Calculations on HfTi2VO8 in Pm, No. 6 with DFT-LDA yield a largest local spin magnetic moment μ_spin of 0.937 Bohr magnetons. With GGA-PBE, we obtain for wurtzite InSb a calculated density of 5.421 g/cm³, a mean nearest-neighbour distance of 2.863 Å, a cell length a of 4.668 Å, a unit-cell edge length c of 7.681 Å and a Sb-site bond length averaged over the 4 nearest neighbours of 2.866 Å. As measured, InSb (P63mc) has a = 4.571, c = 7.522 Å (nanostructure, X-ray diffraction). As measured, InSb (cubic, F-43m) has a density of 5.78 g/cm³. With DFT-LDA, we obtain for ordered Hf0.5Zr0.5 in P-6m2, No. 187 ((0001) plane strained biaxially by +2%, remaining dimensions unchanged) a min. optical phonon freq. at Γ (imag. as negative) of 76.96 cm^-1. With DFT-LDA, we obtain for NbWS2Te2 in P3m1, No. 156 (remark: doubtful: it includes the strain energy of another functional's geometry) an E_form of -0.63 eV per atom. Calculations on ordered W0.75Mo0.25Se0.5Te1.5 in Pm, No. 6 with r2SCAN+D3(BJ) yield a DOS within ~0.4 eV of EF of 0.230 states/eV per atom. With PET-OMat-S (machine-learned potential), we obtain for delta-Ni2Si an atomic volume of 11.0 A^3/atom. Experiment gives it a volume of 10.92 Å³/atom (diffraction). With mBJ, we obtain for GeSi2N4 in P21/m, No. 11 a computed direct band gap of 4.873 eV. Calculations on ordered InP0.25As0.75 in Pmm2, No. 25 with GFN1-xTB (tight binding) yield a min. optical phonon freq. at Γ (imag. as negative) of 12.59 cm^-1. With DFT-LDA, we obtain for rutile GeO2 in P42/mnm, No. 136 (at 8 gigapascals) a min. optical phonon freq. at Γ (imag. as negative) of 135.4 cm^-1, an average ε∞ of 4.141, a mean long-wavelength refractive index of 2.035 and an optical anisotropy Δn (ne − no) of 0.081. As measured, GeO2 (P42/mnm) at ambient pressure has an electronic permittivity of 4.4 (along c). As measured, GeO2 (hexagonal, P3121) at ambient pressure has a size of the birefringence of 0.04. As measured, GeO2 (tetragonal, rutile, P42/mnm) at ambient pressure has a refractive index of 2.05. With GGA-PBEsol, we obtain for L12 ScPd3 an atomic volume of 15.3 A^3/atom. As measured, it has a volume of 15.50 Å³/atom (diffraction). Calculations on AlBP2 in P3m1, No. 156 with PBE+D3 yield an atomic volume of 15.9 A^3/atom. Calculations on HfSSe in P21/m, No. 11 (ε_[001] = +1.6%, uniaxial) with GW (G0W0@PBE) yield a computed E_gap of 1.32 eV. With WC, we obtain for a sheet of GeS a direction-averaged hole mass mh (harmonic mean) of 0.191 m0. With HSE06@PBE, we obtain for β-Si3N4 (ε_[1-100] = -1.2%, uniaxial) a computed E_gap of 5.72 eV. Measurements on unstrained Si3N4 (amorphous) find a band gap of 5.0 eV (approximate value). With GGA-PBE, we obtain for Sn2CTe6 in C222, No. 21 a longest Te–neighbour distance in the first coordination sphere of 2.834 Å. Calculations on Cu2NF in P-4m2 with GGA-PBE yield a cell length a of 2.941 Å, a unit-cell edge length c of 5.603 Å, a calculated density of 5.487 g/cm³, a mean nearest-neighbour distance of 1.961 Å, a minimum first-shell coordination distance d_min of N of 1.885 Å and a longest N–neighbour distance in the first coordination sphere of 1.885 Å.